First-principles data

GaAl4As5 (space group I-4m2), on the lattice of GaAl4P5
functional: r²SCAN0
calculated bandgap energy: 2.71 eV

MnP-type PtGe (space group Pnma)
functional: TM
calculated bandgap energy: 0.00 eV
lab value: band gap 0 eV (B31, a metal, no gap)

Heusler NbCo2Al (space group Fm-3m), -0.8% biaxial strain in the (001) plane
functional: r²SCAN+SOC
calculated bandgap energy: 0.00 eV

cubic Ba2 O6 Ru1 Sc1 (space group No. 225)
functional: mBEEF
remark: not the ground state
calculated bandgap energy: 0.66 eV

tetragonal ordered In0.4Ga0.2Al0.4P (space group No. 119), +1.5% shear, axes [110] and [001]
functional: HSE06
calculated bandgap energy: 2.19 eV

orthorhombic Ge1 O4 Ti1 (space group No. 18)
functional: DD-RSH-CAM
calculated bandgap energy: 4.98 eV

MnNiIrPt (space group Pmmm), on the lattice of VNiIrPt
functional: r²SCAN+rVV10
calculated bandgap energy: 0.00 eV

orthorhombic Cu1 Sb2 (space group No. 58)
functional: SCAN+rVV10
calculated bandgap energy: 0.00 eV

trigonal Hg1 Mg1 Se3 Zn1 (space group No. 156)
functional: mTASK
calculated bandgap energy: 1.49 eV

tetragonal Ni2 Ti3 W1 (space group No. 123), in the unit cell of Ti3WIr2
functional: HSE06
calculated bandgap energy: 0.00 eV

ZnAs (space group Pbca), at 16 GPa
functional: revM11
calculated bandgap energy: 5.08 eV
lab value: ZnAs (Pbca) at ambient pressure: band gap 0.9 eV (diffuse reflectance)

monoclinic Ba1 Mn1 O1 S1 (space group No. 11)
functional: HSEsol
calculated bandgap energy: 3.05 eV

zinc-blende HgSe (space group F-43m), -0.5% uniaxial strain along [111]
functional: r2SCAN
calculated bandgap energy: 0.00 eV
lab value: unstrained HgSe (F-43m): band gap 0.0 eV (zero-gap material)

PtAu (space group Pmma)
functional: LDA
calculated bandgap energy: 0.00 eV
lab value: Au0.5Pt0.5 (alloy): band gap 0 eV (metallic, no gap)

tetragonal Al2 Ir3 Sc1 (space group No. 123)
functional: PBEsol
calculated bandgap energy: 0.00 eV

tetragonal Ag1 K2 Nb1 O4 (space group No. 82)
functional: sX-LDA
calculated bandgap energy: 3.82 eV

monoclinic In1 Sb1 Te3 (space group No. 11)
functional: vdW-DF-cx
calculated bandgap energy: 0.00 eV

tetragonal Cd1 O1 (space group No. 87), uniaxial strain ε = +1.2% along [100]
functional: HSE06
calculated bandgap energy: 1.60 eV
lab value: unstrained Cd1 O1 (Fm-3m): optical gap 2.3 eV (direct)

tetragonal Al4 As2 Bi3 Ga1 (space group No. 119)
functional: r2SCAN
calculated bandgap energy: 0.38 eV

orthorhombic C1 Si1 (space group No. 44), ε_biax = +1.6% in the (100) plane, all other strains zero
functional: LC-ωPBE
calculated bandgap energy: 6.33 eV
lab value: unstrained C1 Si1 (α, P63mc): band gap 3.0 eV (300 K)

trigonal Fe5 In1 (space group No. 164)
functional: PBEsol+DMFT
calculated bandgap energy: 0.00 eV

orthorhombic Ag2 Se1 (space group No. 63)
functional: LDA
calculated bandgap energy: 0.00 eV
lab value: Ag2 Se1 (P212121): band gap 0.08 eV (293 K)

tetragonal Ag1 Cu1 In2 Se4 (space group No. 82), +4.5% shear, axes [001] and [100]
functional: HISS
calculated bandgap energy: 1.28 eV
lab value: Ag1 Cu1 In2 Se4 (alloy, I-42d): band gap 1.09 eV (film, 300 K, optical transmission)

In3AlN3Sb (space group P3m1)
functional: r2SCAN
calculated bandgap energy: 0.00 eV